According to PBEsol, KLuPo2 [P63/mmc] has a computed smallest direct gap of 1.331 eV.

At the HSE06 level, hexagonal Al4SiC4 ((0001) biaxial strain, ε = +1.5%) shows a volume of 11 Å³ per atom. Experimentally, unstrained Al4SiC4 (P63mc) has a volume of 11.20 Å³/atom (298 K, diffraction).